Formula & Symmetry & Case & Theory & Volume per atom [Å³ per atom] & expt. \\
\hline
rhombohedral Si2W5 & R-3m & - & r2SCAN & 15 & - \\
Fe3RuAl4 & I4/mmm & - & r2SCAN & 13 & - \\
YCuTe2 & R-3m & - & r²SCAN+rVV10 & 26 & - \\
rhombohedral CaO2V & R-3m & - & r2SCAN & 11 & - \\
triclinic Ag4NiTe4 & P-1 & - & r²SCAN+rVV10 & 23 & - \\
CaIn4I6 & P4/mnc & - & HSEsol & 37 & - \\
orthorhombic C2Hf3Pt & Cmcm & - & r2SCAN & 15 & - \\
rhombohedral F6HfZn & R-3 & no spin & r2SCAN & 14 & - \\
orthorhombic Cs4MgSn8Tl4 & Immm & - & r2SCAN & 47 & - \\
rhombohedral Ba7Nb4O21Ru3 & R3 & - & r2SCAN & 13 & - \\
hexagonal MgS & P63/m & - & r2SCAN & 25 & MgS (Fm-3m): volume 17.61 Å³/atom (diffraction) \\
orthorhombic HfIn & Pbcm & no spin & r2SCAN & 22 & - \\
orthorhombic Ga2Ge2Ta & Pmma & - & r2SCAN & 18 & - \\
monoclinic BrFeHO & C2/m & - & r²SCAN+U+rVV10 & 15 & - \\
rhombohedral Al3Cu4FeO8 & R-3m & - & r²SCAN+U & 10 & - \\
LaRhSe & P63/mmc & - & r²SCAN+rVV10 & 21 & - \\